DFT results

Within r²SCAN, titanium(IV) oxide-II (+0.5% [001] uniaxial strain) is found to have an average volume per atom of 10 Å³/atom. As measured, unstrained TiO2 (P42/mnm) has a volume of 10.39 Å³/atom (diffraction).

Within EAM (force field), Co2PtNi (space group C2/m) (+1.2% biaxial strain in the (001) plane) is found to have an average volume per atom of 12 Å³/atom.